Calculated properties

Si5C3Ge2 (Cm), B substituting for C (site 2 of 3), 11.1% B by r²SCAN (remark: doubtful) → density of states within about 0.4 eV of the Fermi level 0.081 states/eV per atom
Hf2Nb2S10Zr (Cm) by DFT-LDA → density of states within about 0.4 eV of the Fermi level 0.311 states/eV per atom
InLi2Lu (Fm-3m), neutral missing indium atom (v_In), 32-atom cell by optB88-vdW → density of states within about 0.4 eV of the Fermi level 0.393 states/eV per atom
InMnO3 (P6_3/mmc) by GGA-PBE (remark: not the ground state) → density of states within about 0.4 eV of the Fermi level 0.165 states/eV per atom, spin polarisation near the Fermi level 0.70 %, largest spin moment on one atom 3.420 μB; vs experiment: InMnO3 (hexagonal manganite, P63cm): ordered moment 3.25 μB (for Mn, 1.5 K, neutron powder diffraction)